Simulation summary

CdMg2Bi2 [P-3m1, #164] by r²SCAN+D3(BJ) -> volume 28.3 Å³/atom
CsKGe2Br6 [Pm, #6], -2% uniaxial strain along [100] by r2SCAN -> volume 36.3 Å³/atom
Hf3TiN4 [R-3m, #166], +2.4% biaxial strain in the (10-10) plane by PET-MAD-S 1.6 (machine-learned potential) -> volume 11.5 Å³/atom
Pb2GeSiO8 [Pm, #6] by PBEsol -> volume 11.3 Å³/atom
InGa3N4 [P3m1, #156] by GFN1-xTB (tight binding) -> volume 13.9 Å³/atom
CsK3Cl4 [Pm-3m, #221], +1.6% biaxial strain in the (001) plane by CHGNet 0.3.0 (machine-learned potential) -> volume 36.2 Å³/atom
Li3AlH6 [R-3] by MS2 -> volume 8.5 Å³/atom; vs lab value: volume = 8.94 Å³/atom (diffraction)
cubic perovskite cesium germanium triiodide by PBEsol -> volume 40.5 Å³/atom; vs lab value: CsGeI3 (R3m): volume = 42.79 Å³/atom (293 K, diffraction)
zinc selenide (ZnSe), -1% biaxial strain in the (111) plane by Stillinger-Weber (force field) -> volume 22.5 Å³/atom; vs lab value: unstrained ZnSe (F-43m): volume = 22.76 Å³/atom (diffraction)
Sc2YN3 [P-3m1] by PBEsol -> volume 12.2 Å³/atom
TaNb2Ru9 [P-3m1, #164], -1.6% biaxial strain in the (10-10) plane by PBEsol -> volume 14.0 Å³/atom
KMnP [P4/nmm], at 4 GPa by PET-OMat-S (machine-learned potential) (remark: not the ground state; doubtful: it relaxed to a cell whose proportions differ from the given one's by over 8%) -> volume 20.6 Å³/atom; vs lab value: KMnP (P4/nmm) at ambient pressure: volume = 23.36 Å³/atom (diffraction)